Calculated properties

Q: What does r²SCAN+rVV10 give for L12 Ni3Mn in Pm-3m (+1% [001] uniaxial strain)?
A: The mean atomic volume is 11 Å3/atom.
Experiment gives unstrained Ni3Mn (Pm-3m) a volume of 11.60 Å³/atom (diffraction).

Q: What does optB86b-vdW give for MoSnS2Se2 in P-6m2?
A: The mean atomic volume is 21 Å3/atom.

Q: What does r2SCAN give for ordered Ga0.5Al0.5P in P-4m2?
A: The mean atomic volume is 20 Å3/atom.

Q: What does N12 give for AgGaSe2 (AGSe) in Amm2?
A: The mean atomic volume is 23 Å3/atom.
In experiments on AgGaSe2 (I-42d), the volume is 24.42 Å³/atom (diffraction).

Task: estimate the OFR2 result for L10 CdPt.
Answer: mean atomic volume 17 Å3/atom

Task: estimate the r2SCAN result for B12SiC in R3m.
Answer: mean atomic volume 8 Å3/atom

Q: What does PBEsol give for Cu2CsF3 in Immm?
A: The mean atomic volume is 16 Å3/atom.

Task: estimate the PBEsol result for CuMgCa in I4mm.
Answer: mean atomic volume 22 Å3/atom

Task: estimate the TPSS result for rhombohedral cesium germanium trichloride.
Answer: mean atomic volume 34 Å3/atom

Q: What does PET-MAD-S 1.6 (machine-learned potential) give for Mo3N in P-6m2?
A: The mean atomic volume is 13 Å3/atom.

Q: What does PET-OMAD-S+D3(BJ) (machine-learned potential) give for PtS2 in P63mc (remark: doubtful: it relaxed to a cell whose proportions differ from the given one's by over 8%)?
A: The mean atomic volume is 17 Å3/atom.
Experiment gives PtS2 (P-3m1) a volume of 18.26 Å³/atom (diffraction).

Task: estimate the r2SCAN result for ZrZnIn2N4 in Pm.
Answer: mean atomic volume 15 Å3/atom

Task: estimate the r2SCAN result for WTiZrSi6 in P2.
Answer: mean atomic volume 15 Å3/atom

Q: What does r2SCAN give for Cs4SeTe in R-3m?
A: The mean atomic volume is 55 Å3/atom.

Task: estimate the SevenNet-l3i5 (machine-learned potential) result for L12 Ir3Nb (under biaxial strain of +2.25% in the (001) plane).
Answer: mean atomic volume 15 Å3/atom
Experiment gives unstrained Ir3Nb (Pm-3m) a volume of 14.72 Å³/atom (diffraction).

Q: What does PBEsol+D3(BJ) give for Cd2BeTe3 in P3m1 (under biaxial strain of +1.2% in the (0001) plane)?
A: The mean atomic volume is 29 Å3/atom.